DFT results

InNaO (P4/mmm)
functional: PW91
ΔHf: -1.0 eV/atom

NbCr2As12 (C2/c)
functional: DFT-PBE
cell parameter a: 17.51 Å
lattice constant b: 6.289 Å
c-axis length: 11.51 Å
interaxial angle β in the conventional cell: 115.3 deg

half-Heusler TiNiSi
functional: DFT-PBE
c44: 103.0 GPa
isotropic Poisson ratio (VRH): 0.253
polycrystalline longitudinal elastic wave velocity vl: 7.395 km/s
S-wave velocity of the polycrystalline material: 4.255 km/s
Debye temperature (elastic): 577.5 K

AuGaTe2 (R-3m), at 2 GPa
functional: PBE+D3
electronic DOS in a window of about ±0.2 eV centered on the Fermi energy: 0.478 states/eV per atom
⟨vF⟩: 8.750 10⁵ m/s

BiNi7O12 (Cm)
functional: DFT-r2SCAN
net magnetic moment μ: 0.3 μ_B/atom

YAu2Tl (Fm-3m), at a pressure of 1.5 GPa
functional: PET-OMat-S (machine-learned potential)
V/N: 22 A^3/atom

ilmenite NiTiO3 (R-3), +1.2% uniaxial strain along [1-100]
functional: PET-OMat-S (machine-learned potential)
V/N: 10 A^3/atom
observed: unstrained NiTiO3 (R-3): volume = 10.11 Å³/atom (diffraction)

ordered In0.25Ga0.75Se (P3m1), -1.5% uniaxial strain parallel to [11-20]
functional: PBE+D3(BJ)
strain energy: 1.454 meV per atom
uniaxial stress (+ tensile, − compressive): -1.183 GPa

ordered InGa0.5Al0.5S3 (R3)
functional: DFT-PBEsol
frequency of the lowest Γ-point optical mode (negative values denote imaginary frequencies): 67.71 1/cm

MnFeAs (P4/nmm), +1.5% uniaxial strain parallel to [110]
functional: LAK
electronic DOS in a window of about ±0.4 eV centered on the Fermi energy: 0.683 states/eV per atom
largest on-site spin moment: 3.788 μ_B
observed: unstrained MnFeAs (tetragonal, P4/nmm): ordered moment = 3.6 μB (for Mn, 290 K)

FeCo2Ni4Au (Pmm2), -1% biaxial strain parallel to (100)
functional: EAM (force field)
V/N: 12 A^3/atom

CuPt-ordered Ga0.5Al0.5As
functional: GFN1-xTB (tight binding)
compression modulus: 51 GPa

theta-TaN (P-6m2)
functional: AM05
electronic DOS in a window of about ±0.2 eV centered on the Fermi energy: 0.036 states/eV per atom

BiPO4 (Cmcm), at a pressure of 3 GPa
functional: HSE06@PBE
theoretical direct band gap: 5.628 eV

Ca2TiRuO6 (I4/m), constrained to the Sr2TiRuO6 lattice
functional: DFT-PBE
remark: doubtful
largest on-site spin moment: 1.078 μ_B

In6P3As2Sb (P-4m2)
functional: SevenNet-l3i5 (machine-learned potential)
V/N: 29 A^3/atom